First-principles data

1. Y4ON3 [Pm-3m]: DFT-r2SCAN signed spin polarisation of the current (majority +, minority −) 0.00 %, lowest plasma frequency ω_p along any direction 4.43 eV, max. eigenvalue of the ω_p tensor 4.43 eV, ρ × λ 21.2 10⁻¹⁶ Ω m², (ρλ)_min (best transport axis) 21.2 10⁻¹⁶ Ω m², product of bulk resistivity and mean free path along the least favourable axis 21.2 10⁻¹⁶ Ω m²
2. HgSiO3 [P63/m]: r²SCAN0 formation energy from the elements -1.88 eV per atom
3. Li2InHf2N4F [R-3m, rhombohedral], temperature: 300: Boltzmann equation in PET-MAD, on a structure that the potential relaxed and DFT didn't MLIP-predicted mean relative line width of the phonon modes at room temperature from the Peierls-Boltzmann equation 31.17 %
4. Gd2Be3W2O12 [I41/acd, tetragonal]: HSE06, on the structure from r²SCAN ion-clamped dielectric constant 4.16
5. CuZn2GaS4 [I-4, tetragonal]: DFT-HSE06 calculated minimum vertical gap between the valence and conduction bands 2.57 eV, calculated E_g (with SOC) 2.57 eV
6. SnGe3Si4 [I-42m, tetragonal]: DFT-r2SCAN volume 22.7 A^3/atom
7. AgCuGa2Te2Se2 [C2, monoclinic]: r²SCAN+rVV10 modulus of elasticity in shear 22 GPa, Young's modulus 59 GPa
8. alpha-CsSb, (1 0 0) face: DFT-r2SCAN surface energy per unit area 0.16 J m⁻²
9. Zr6Al2N [Fm-3m, cubic]: r²SCAN, with independent particles imaginary refractive index k of the film at 365 nm 2.65, n_film(365 nm) 2.34
10. Na2MgSn [P63/mmc, hexagonal]: DFT-r2SCAN compression modulus 26 GPa
11. Ba6NiHf5O18 [R-3m]: the Bethe-Salpeter equation (on r²SCAN's bands) Bethe-Salpeter binding energy E_b of the first singlet exciton 1.821 eV, energy of the first bright exciton relative to the lowest singlet exciton 1085 meV, energy spacing from the lowest singlet exciton (S_1) to the first nondark one 1085 meV, energy of the lowest singlet exciton relative to the lowest triplet 494.2 meV
12. Sn4Si2TeSe2S5 [P1, triclinic], (1 0 -1) face: r²SCAN+rVV10 surface energy per unit area 0.20 J m⁻²
13. ScZrTc4 [P63mc, hexagonal]: DFT-PBEsol ω_log 16.2 meV, λ_L (clean limit) 74 nm, clean-limit coherence length 16 nm, relative spread of the superconducting gap Δ_k across the Fermi surface 28 %, λ⟨ω²⟩ 348 meV²
14. Sr2EuMgSi2O8 [P2/c, monoclinic], temperature: 300: Boltzmann equation in r²SCAN (remark: without scattering by spins) κ_l,avg at room temperature (r²SCAN) 1.44 W/mK, lowest principal lattice thermal conductivity at room temperature from the phonon Boltzmann equation with r2SCAN force constants 1.38 W/mK, κ_L,max/κ_L,min at room temperature (r2SCAN, BTE) 1.08
15. Na2Zn4W4SiO16F6 [C2/m]: r²SCANh calculated minimum vertical gap between the valence and conduction bands 4.51 eV, calculated E_g (with SOC) 4.37 eV, mass density 6.44 g cm⁻³, energy above the lowest-energy combination of other phases 36 meV/atom
16. MgGaSbSe [Pmn21, orthorhombic]: r²SCAN+rVV10 compression modulus 51 GPa
17. Ga [Pnnm, orthorhombic], (1 0 0) face: DFT-PBEsol electron work function 4.09 eV [experiment: Ga (Cmce): work function = 4.32 eV (polycrystal, photoelectric effect)]
18. Ru4AlSi3 [P4/mmm, tetragonal]: DFT-r2SCAN net magnetization 0.00 μ_B/atom
19. Mg2HgCdS4 [I-42m, tetragonal]: DFT-HSE06 calculated minimum vertical gap between the valence and conduction bands 2.59 eV
20. YTaIr2Sb2 [Pmn21, orthorhombic]: DFT-r2SCAN formation energy from the elements -0.87 eV per atom
21. Pd2AgZn [P4/mmm], (102) surface: DFT-r2SCAN surface energy per unit area 1.32 J m⁻²
22. Cs8TlPb6BiO12 [R3, rhombohedral]: DFT-HSE06 calculated electronic band gap 2.18 eV
23. CsHgAlTe3 [P21/c, monoclinic], (1 1 0) face: DFT-r2SCAN surface energy per unit area 0.06 J m⁻²
24. MoSe2 [P63/mmc, hexagonal]: HSE06+D3 formation energy from the elements -0.76 eV per atom [experiment: formation enthalpy = -234.2 kJ/mol, or -0.8091 eV/atom (powder, 298.15 K, fluorine-combustion calorimetry)]